According to PBEsol ΔSCF, scaled to measurement, Ca2YF7 in C2 has a lowest Ce³⁺ 4f–5d absorption energy of 4.98 eV and a Ce³⁺ 5d → 4f emission band position of 3.83 eV.